DFT results

crystal, space group, case, theory, remark, result, experimental value
Ir2Al9, P2_1/c, uniaxial [001] strain of -1.2%, LDA, -, theoretical electronic band gap 0.00 eV, -
ZrNCl, R-3m, -3% (0001) biaxial strain, HSE06, -, theoretical electronic band gap 2.74 eV, unstrained ZrNCl (R-3m): band gap 2.5 eV
ordered Ti0.5Zr0.5O2, Cmmm, fixed HfZrO4 cell, SevenNet-l3i5 (machine-learned potential), without LO-TO splitting, highest optical phonon frequency at Γ 670 cm⁻¹, "unstrained Ti0.5Zr0.5O2 (zirconium titanate, Zr/Ti disordered, Pbcn): highest zone-centre phonon 790 cm⁻¹ (powder, Raman spectroscopy)"
AgCuSn, I4/mmm, uniaxial [110] strain of -1%, PET-MAD-S 1.6 (machine-learned potential), -, energy relative to the unstrained structure 0.363 meV per atom; uniaxial stress (tension positive) -0.608 GPa, -
TiNb5CN5, P3m1, at a pressure of 8 GPa, r²SCAN, -, theoretical electronic band gap 0.00 eV, -
Al4TeSeS2, P3m1, -, rVV10, -, bulk modulus B0 32 GPa, -
ordered Mg0.75Zn0.25S, Cmmm, -, r²SCAN, -, theoretical electronic band gap 1.80 eV, -
Ta3NbCN3, Cm, -, PBE, -, volume per atom 13.3 Å³ per atom, -
Mg3Ag13, P4mm, -3% biaxial strain in the (001) plane, PET-OMAD-S (machine-learned potential), -, volume per atom 16.5 Å³ per atom, -
KSn2PCl6, P4/mmm, -, PBEsol, -, ρ_calc 2.894 g/cm³; average nearest-neighbour interatomic distance 2.858 Å; lattice parameter a 5.266 Å; lattice parameter c 10.76 Å; average distance from the K site to its 12 nearest neighbors 3.597 Å, -
W2Ge3C5, I-4m2, -, PBEsol, -, formation energy 0.56 eV/atom, -
ordered In0.5Ga0.5P, P3m1, -, GFN1-xTB (tight binding), -, C44 26.26 GPa; isotropic Poisson ratio (VRH) 0.301; empirically estimated Vickers hardness 4.925 GPa; longitudinal wave velocity of the polycrystalline aggregate 5.197 km/s; polycrystalline transverse sound velocity 2.773 km/s; ΘD (elastic) 319.2 K, -
Cu2CrO4, C2/c, -, r²SCAN, -, volume per atom 10.2 Å³ per atom, -
SiGe, P63/mmc, -, GFN1-xTB (tight binding), -, N(E) within ~0.2 eV of EF 0.487 states/eV per atom; Fermi velocity averaged over the Fermi surface 6.343 10⁵ m/s; ΔE relative to Cm 386.4 meV per atom, -
A15 Ti3Ir, -, -, PBEsol, -, N(E) within ~0.2 eV of EF 1.349 states/eV per atom, -
SrAu2Se4, I4_1/a, -, SevenNet-0 (machine-learned potential), -, formation energy -0.62 eV/atom, -